Calculated properties

orthorhombic SrSnO3 in Pnma, -1% uniaxial strain along [010] by DFT (PBE) -> unit cell dimension a 5.827 Å, unit-cell edge length b 8.099 Å, unit cell dimension c 5.795 Å, density 6.177 g cm⁻³, average nearest-neighbor distance 2.172 Å, shortest Sr–X distance (X in the first shell) 2.510 Å; vs expt.: SrSnO3 (Pnma): a = 5.707, b = 8.064, c = 5.707 Å (diffraction, on the paper's own axes); unstrained SrSnO3 (perovskite, Pnma): density 6.434 g/cm³ (from unit-cell volume)
LaAgHf2O6 in P4/mmm, tetragonal, under 8 GPa pressure by DFT (PBE) -> unit cell dimension a 4.005 Å, unit cell dimension c 8.231 Å, density 8.800 g cm⁻³, average nearest-neighbor distance 2.177 Å, average Hf-site bond length (6 nearest neighbors) 2.038 Å
HfZr4CN4 in R3m, rhombohedral, ε_biax = +1.5% in the (0001) plane by DFT (PBE) -> unit cell dimension a 3.311 Å, unit cell dimension c 39.44 Å, density 8.137 g cm⁻³, average nearest-neighbor distance 2.299 Å, shortest Hf–X distance (X in the first shell) 2.275 Å, longest Hf–X distance (X = first-shell neighbor) 2.278 Å
Li2SbNbO6 in R-3, rhombohedral by DFT (PBEsol) -> unit cell dimension a 5.150 Å, unit cell dimension c 13.74 Å, density 5.125 g cm⁻³, average nearest-neighbor distance 1.972 Å, shortest Li–X distance (X in the first shell) 1.969 Å, longest Li–X distance (X = first-shell neighbor) 1.969 Å
HfZrN2 in P4/mmm, tetragonal by DFT (PBEsol) -> unit cell dimension a 3.199 Å, unit cell dimension c 4.520 Å, density 10.69 g cm⁻³, average nearest-neighbor distance 2.260 Å
Os in P63/mmc, hexagonal, ε_biax = +2.25% in the (0001) plane by DFT (PBEsol) -> unit cell dimension a 2.791 Å, unit cell dimension c 4.256 Å, density 22.00 g cm⁻³, average nearest-neighbor distance 2.669 Å, shortest Os–X distance (X in the first shell) 2.669 Å, longest Os–X distance (X = first-shell neighbor) 2.791 Å; vs expt.: unstrained Os (hexagonal, P63/mmc): a = 2.735, c = 4.319 Å (298 K), density 22.58 g/cm³ (293 K)
MgInAlO4 in R3m, rhombohedral, +1% uniaxial deformation along [1-100] by DFT (PBE) -> unit cell dimension a 3.338 Å, unit cell dimension c 25.34 Å, density 4.721 g cm⁻³, average nearest-neighbor distance 1.960 Å, shortest O–X distance (X in the first shell) 1.869 Å, longest O–X distance (X = first-shell neighbor) 2.212 Å
MgGeN2 in P21/c, monoclinic by DFT (PBEsol) -> unit cell dimension a 5.538 Å, unit-cell edge length b 6.521 Å, unit cell dimension c 5.541 Å, density 4.150 g cm⁻³, average nearest-neighbor distance 1.915 Å, angle β between the conventional lattice vectors a and c 92.02 °; vs expt.: MgGeN2 (Pna21): density 4.41 g/cm³ (X-ray density, X-ray powder diffraction)
TiSi2TaC4 in P3m1, trigonal by DFT (PBE) -> unit cell dimension a 3.231 Å, unit cell dimension c 10.81 Å, density 5.659 g cm⁻³, average nearest-neighbor distance 1.952 Å, shortest Ti–X distance (X in the first shell) 2.011 Å, longest Ti–X distance (X = first-shell neighbor) 2.106 Å
Na2Fe2Nb4O13 in C2/m, monoclinic by PBE+U -> unit cell dimension a 16.07 Å, unit-cell edge length b 3.889 Å, unit cell dimension c 9.700 Å, angle β between the conventional lattice vectors a and c 99.40 °
PbSiGe2 in P3m1, at 6 GPa by DFT (PBE) -> unit cell dimension a 4.062 Å, unit cell dimension c 6.873 Å, density 6.434 g cm⁻³, average nearest-neighbor distance 2.448 Å, shortest Ge–X distance (X in the first shell) 2.369 Å, longest Ge–X distance (X = first-shell neighbor) 2.676 Å
BaCaTi2O6 in P4/mmm, at 8 GPa by DFT (PBEsol) -> unit cell dimension a 3.867 Å, unit cell dimension c 7.714 Å, density 5.313 g cm⁻³, average nearest-neighbor distance 2.073 Å, average Ba-site bond length (12 nearest neighbors) 2.783 Å